Simulation summary

With r2SCAN, we obtain for Zr₆GaP₂ (P6̄2m) ((0001) plane strained biaxially by -1.5%) a strain component in the direction normal to (0001) of 1.362 %. With mBJ, we obtain for monoclinic zirconium(IV) oxide (under +6.75% shear between [100] and [010]) (remark: doubtful) a harmonic mean of the directional hole effective masses of 2.748 m_e. Calculations on cubic Laves phase ZrCo₂ ((001) plane strained biaxially by +1.5%) with EAM (force field) yield a cell volume per atom of 14.1 Å3/atom. In experiments on unstrained ZrCo2 (Fd-3m), the volume is 13.89 Å³/atom (diffraction). With r2SCAN, we obtain for ZrPd5Zn (P4/mmm) a bulk modulus of 154 GPa. Calculations on Pd5Bi (Cmme) (+0.75% uniaxial strain along [100]) with r2SCAN yield a largest Pd–ligand distance in the first coordination shell of 3.035 Å and a strain averaged over the two transverse directions of -0.293 %. With MVS, we obtain for PbGe₃C₂ (P3m1) (in the SnGe₃C₂ lattice) a N(E) within ~0.2 eV of E_F of 0.118 states/eV per atom. With r2SCAN, we obtain for Fe₃Ge₂ (R3̄m) (ferromagnetic alignment) a net magnetization of 1.34 μB per atom. When Fe1.5Ge (alloy, Ni2In type, P63/mmc) is measured, the saturation moment per atom is 0.84 μB. With r2SCAN, we obtain for SC16 GaAs (Pa-3) (-1% uniaxial strain along [110]) a ΔE vs. the undeformed cell of 0.740 meV per atom and a tension-positive uniaxial stress of -1.194 GPa. With MVS, we obtain for titanite-type CaGe₂O₅ (C2/c) (under 4 GPa) a harmonic mean of the directional hole effective masses of 2.627 m_e. Calculations on KBa₂O₆Br (Fm3̄m) with PBEsol yield a mass density of 5.493 g cm⁻³, a nearest-neighbor distance averaged over all atoms of 2.095 Å, a cell length a of 8.397 Å and a mean K-site bond distance (CN = 6) of 2.402 Å. Calculations on Ag2Sb2MnS6 (C2/m) with HSE06 yield a calculated band gap of 0.00 eV. With r2SCAN, we obtain for Mn4CoAl5 (P4/mmm) a N(E) within ~0.2 eV of E_F of 0.457 states/eV per atom, a spin polarization near E_F of -35.25 % and a maximum spin magnetic moment on a single atom of 2.834 μB.